Simulation summary

compound  space group  system  experimental value  theory  remark  calculated band gap [eV]
La2Cu2Ga  Immm  -  -  hybrid DFT (HSE06)  -  0.0
AuAg3In  R3m  -  -  hybrid DFT (HSE06)  -  0.0
Pb2SO5  C2/m  -  -  evGW0@r2SCAN  -  4.8
Y2Rh2Au  P4/mbm  (100) slab, 3.6 Å thick film  -  DFT (r2SCAN)  -  0.0
BaO  P42/mnm  -  BaO (Fm-3m): band gap 4.2 eV (single crystal)  GW (G₀W₀@HSE06)  -  3.2
CaPtAl  Pnma  -  -  hybrid DFT (HSE06)  -  0.0
NbRhAu  I4mm  (110) slab, 7.1 Å thick film  -  hybrid DFT (HSE06)  -  0.0
MgScZr2  Pmm2  (110) slab, 5.1 Å thick film  -  HISS  -  0.0
In5Ga3Te2Se6  Cm  sheet, 2 layers  -  N12  -  1.1
ordered Ga0.2Al0.8N  I-4  (100) slab, 10.4 Å thick film  -  hybrid DFT (HSE06)  -  1.9
CuAgO2  I4122  -  -  hybrid DFT (HSE06)  -  0.0
ordered Hg0.4Zn0.6S  Imm2  -  -  DFT (LDA)  -  0.4
HfGaAl2  Fmmm  -  -  BEEF-vdW  -  0.0
NbWS3Se  Pm  sheet, 1 layer  -  HISS  -  0.0
FrAg2CuTe2  C2/m  -  -  hybrid DFT (HSE06)  doubtful: it relaxed to a cell whose proportions differ from the given one's by over 8%  2.9
YCu3P2  C2/m  (001) slab, 19.0 Å thick film  -  DFT-PBEsol  -  0.0
YNiAl4Ge2  R-3m  -  -  DFT-PBEsol  -  0.0
YWN3  Ama2  (010) slab, 21.7 Å thick film  -  vdW-DF-C09  -  1.3
Sr2HfTe4  Pbam  (010) slab, 13.1 Å thick film  -  N12-SX  -  1.4
Cs3K2LiBi2  R-3m  -  -  DD-r2SCANH  -  1.5
CdHg3S2TeSe  Amm2  -  -  r2SCAN+D3(BJ)  -  0.0
Sr2YCu3O6  P4/mmm  (101) slab, 7.1 Å thick film  -  r2SCAN+D3(BJ)-ATM  -  0.0
Tl2RuCl2Br4  C2/m  (001) surface, 11.6 Å film  -  hybrid DFT (HSE06)  -  1.2
Co2Pt2NiAl  -  film, in (010) orientation,, slab thickness of about 7 Å, indexed in the ordered cell, Al atoms nearest the surface replaced with Cu  -  hybrid DFT (HSE06)  -  0.0
Hf2Ge  I4/mcm  (101) slab, 8.2 Å thick film  bulk Hf2Ge (I4/mcm): band gap 0 eV (metallic, no gap)  hybrid DFT (HSE06)  -  0.0
In3GaP3Sb  Amm2  -  -  r2SCAN+rVV10+SOC  -  0.5
Au2CuAgS8  P2  -  -  LC-ωPBE  -  5.3
Zr2FeSi2  P4/mbm  (100) slab, 6.1 Å thick film  -  hybrid DFT (HSE06)  -  0.0
InAlSbAs  P3m1  -  -  GW (G₀W₀@r2SCAN)  -  0.7
CaRhIrSn2  P4/nmm  -  -  hybrid DFT (HSE06)  -  0.0
AlIn3Ge4O14  R-3m  -  -  DFT-PBEsol  -  1.5
YZrGe  P4/nmm  -  -  r2SCAN+SOC  -  0.0